We ran DFT (LDA) on WAlCrN3 (tungsten aluminum chromium nitride) (R32, rhombohedral) and found that its atomic volume is 8.7 Å^3/atom.
We ran DFT (LDA) on CsCdI2Br (Pmmm, orthorhombic) (uniaxially strained by -1.2% along [010]) and found that its atomic volume is 36.2 Å^3/atom.
We ran SevenNet-l3i5 (machine-learned potential) on Lu2Pb2O7 (lutetium lead oxide) (C2/m, monoclinic) and found that its atomic volume is 17.0 Å^3/atom.
When Ba3EuSi8 (Cmmm) is calculated with SevenNet-l3i5 (machine-learned potential), the atomic volume is 24.5 Å^3/atom.
When ZrSi4C3Ge2 (R3m, rhombohedral) (pressure: 3 GPa) is calculated with GFN1-xTB (tight binding) (remark: doubtful: this method may have relaxed the cell to another structure than the given one), the atomic volume is 15.7 Å^3/atom.
When ScYO3 (scandium yttrium oxide) (R32, rhombohedral) is calculated with DFT-PBEsol, the atomic volume is 12.8 Å^3/atom.
When HfTiSi4 (hafnium titanium silicide) (F222, orthorhombic) is calculated with MACE-MPA-0 (machine-learned potential), the atomic volume is 15.2 Å^3/atom.
When Pb2Mg3As2O2 (I4/mmm, tetragonal) is calculated with DFT-PBEsol, the atomic volume is 18.3 Å^3/atom.
When GePb3 (P2/m, monoclinic) is calculated with PET-OMAD-S (machine-learned potential), the atomic volume is 27.9 Å^3/atom.
When alpha-TiO (C2/m) (-1% biaxial strain in the (001) plane) is calculated with DFT (LDA), the atomic volume is 10.1 Å^3/atom. As measured, unstrained TiO (C2/m) has a volume of 10.80 Å³/atom (diffraction).
We ran optB88-vdW on zinc-blende SiSn and found that its atomic volume is 28.6 Å^3/atom.
When chalcopyrite zinc tin antimonide (under biaxial strain of +2.4% in the (001) plane) is calculated with SevenNet-0 (machine-learned potential), the atomic volume is 33.1 Å^3/atom.
When In2Al2AsSb3 (Imm2, orthorhombic) (pressure: 2 GPa) is calculated with DFT-r2SCAN, the atomic volume is 24.1 Å^3/atom.
When hexagonal gallium(II) sulfide (relaxed from P63/mmc) is calculated with PBE+D3(BJ), the atomic volume is 21.6 Å^3/atom. In the lab, GaS (P63/mmc) shows a volume of 21.57 Å³/atom (diffraction).
We ran PET-OMat-S (machine-learned potential) on In4As3Sb (Amm2) and found that its atomic volume is 31.4 Å^3/atom.
We ran PET-MAD-S 1.6 (machine-learned potential) on Sn2Ge3Si3 (Cm, monoclinic) and found that its atomic volume is 24.5 Å^3/atom.